- ScPd7As2 (I4/mmm): r²SCAN formation energy -0.6 eV/atom
- Co2Pt5Ni3 (C2/m): GGA-PBEsol net magnetic moment 0.8 μB/atom
- Ta4GaTe4S4 (F-43m): GGA-PBEsol volume 24 Å³/atom
- MoPt4 (100) (I4/m), 15.5 Å film: r²SCAN density of states within about 0.2 eV of the Fermi level 0.750 states/eV per atom
- Nb2W2S7Te (Cm): HSE12s density of states within about 0.4 eV of the Fermi level 0.382 states/eV per atom
- SrAuO2 (C2/m), substitutional N on the O site (4-fold site), 1 in 12: AM05 net spin moment of the cell 1 μB, largest spin moment on one atom 0.438 μB
- Pt5Al (P-62m): PET-OMat-S (machine-learned potential) formation energy -0.4 eV/atom
- Ag2GeS3 (001) (P21/c), 11.7 Å film: GGA-PBEsol surface energy 0.2 J/m2
- InAlS2Se (Cmc21), freestanding sheet, 2 layers: DFT-LDA electron affinity 4.9 eV
- La2Ir3Ga (R-3m), substitutional Pt on the Ir site, 1 in 12: HSEsol density of states within about 0.4 eV of the Fermi level 0.406 states/eV per atom
- gamma-CuI (110) (F-43m), 6.3 Å film: GGA-PBEsol surface energy 0.1 J/m2
- Cu4Hf2Se5S (Pm): r²SCAN density 6.842 g/cm³, mean distance to the nearest neighbour 2.397 Å, lattice constant a 6.391 Å, lattice constant b 3.786 Å, lattice constant c 10.42 Å, β of the conventional cell 91.77 °
- HfGe2 (Cmcm), (100) surface, 9.5 Å film: GGA-PBEsol density of states within about 0.2 eV of the Fermi level 0.502 states/eV per atom
- TiPt4S3Se7 (P3m1): HSEsol density of states within about 0.4 eV of the Fermi level 0.115 states/eV per atom
- Y2S3 (Pnma), As substituting for S (5-fold site), 8.33% As: GAM net spin moment of the cell 1 μB, largest spin moment on one atom 0.300 μB
- CaPtPdGa2 (P4/nmm): HISS density of states within about 0.2 eV of the Fermi level 0.342 states/eV per atom
- Ga2Al3As4Sb (010) (Imm2), 4.1 Å film: DFT-LDA (remark: doubtful: it includes the strain energy of another functional's geometry) surface energy 0.7 J/m2
- Sc2RuIr (110) (Fm-3m), 9.0 Å film: DFT-LDA density of states within about 0.2 eV of the Fermi level 0.886 states/eV per atom
- KAsS3 (P1), Cl substituting for S (2-fold site), 1 in 18: r²SCAN substitution energy 0.1 eV
- CaRhSi (P4/nmm), substitutional As on the Si site, 1 in 8: r²SCAN lattice constant a 4.106 Å, lattice constant c 6.995 Å, mean distance from the doped site to its 4 nearest neighbours 2.590 Å, change in volume per atom 0.626 %
- Sc3ZrSn2 (P-4m2): r²SCAN lattice constant a 4.262 Å, lattice constant c 7.844 Å
- NiAu2 (001) (C2/m), 6.7 Å film: PBEsol+DMFT largest lasting moment of a d shell in the paramagnet 0.578 μB, largest instantaneous moment of a d shell 1.022 μB, mass enhancement of the quasiparticles 3.519
- chalcopyrite ZnSnP2 (I-42d), W substituting for Sn, 1 in 8: r²SCAN theoretical widest gap near the Fermi level 0.398 eV, theoretical gap between filled and empty levels 0.398 eV; vs measured: undoped ZnSnP2 (chalcopyrite, I-42d): band gap 1.64 eV (photoelectrochemical measurement)
- Y2FeZnC (P4/mmm), neutral Y antisite on the Zn site, 30-atom cell: BLYP density of states within about 0.4 eV of the Fermi level 0.637 states/eV per atom, largest spin moment on one atom 0.001 μB